Simulation summary

[r2SCAN] copper tin phosphide CuSnP2 (I-42d): DOS within ~0.2 eV of E_F = 0.477 states/eV per atom
[GW (G₀W₀@PBEsol)] BaO2 (barium dioxide) (Cmmm): computed lowest direct bandgap = 3.881 eV
[EAM (force field)] C15 MgCu2, P = 15 GPa (remark: without LO-TO splitting): maximum zone-center phonon frequency (no LO-TO splitting) = 357 cm-1
[PBEsol] tantalum titanium palladium silicide TaTi2PdSi4 (Pmmm): longest Si–neighbour distance in the first coordination sphere = 2.863 Å
[PBE+D3(BJ)] HfZrS3Se (P3m1): softest optical mode frequency at q = 0 (negative if unstable) = 27.94 cm-1
[PBE+SOC] rock-salt yttrium(III) nitride (Fm-3m) (remark: doubtful: the gap is so narrow that the bands may be crossed or inverted): computed lowest direct bandgap = 0.477 eV [expt.: smallest direct gap = 1.45 eV (powder, optical absorption edge)]
[rigid-ion Morse (force field)] SnGeSi2O8 (Pm), -1% biaxial strain parallel to (010): average volume per atom = 9.4 Å3/atom
[LDA] antiperovskite Cr3GaN, uniaxial strain ∥ [111]: +3%: computed band-gap energy = 0.00 eV
[PBE] B5N2As3 (Imm2), at 4 GPa: lattice constant a = 3.068 Å, unit-cell parameter b = 15.19 Å, c = 4.355 Å, D_calc = 5.021 g/cm³, nearest-neighbor distance averaged over all atoms = 1.747 Å, shortest B–neighbor distance in the first coordination shell = 1.571 Å
[PBE+U] Eu5B4P6 (P4/mbm): max. atomic spin moment m_s = 6.740 μB
[PBE+D3(BJ)] Ti2S3Se (Cm) (remark: doubtful): DOS within ~0.2 eV of E_F = 0.304 states/eV per atom
[optB88-vdW] tistarite (dititanium trioxide): computed band-gap energy = 0.00 eV [expt.: band gap = 0.2 eV (corundum, optical conductivity)]
[PBEsol] In2PAs (P-4m2), +1.5% biaxial strain in the (001) plane: perpendicular strain ε_⊥ along the (001) normal = -1.671 %
[r2SCAN+SOC] Nb-Mo compound NbMo3 (Cmmm): DOS within ~0.2 eV of E_F = 0.469 states/eV per atom, average Fermi velocity = 7.386 10⁵ m/s
[PBE] dhcp Al (P63/mmc), +2% biaxial strain in the (0001) plane: DOS within ~0.2 eV of E_F = 0.430 states/eV per atom, average Fermi velocity = 12.76 10⁵ m/s, strain energy E_s = 6.568 meV/atom, average in-plane stress (tensile positive) = 2.625 GPa
[LDA] PtS2 (platinum disulphide) (P-3m1): average volume per atom = 16.5 Å3/atom [expt.: volume = 18.26 Å³/atom (diffraction)]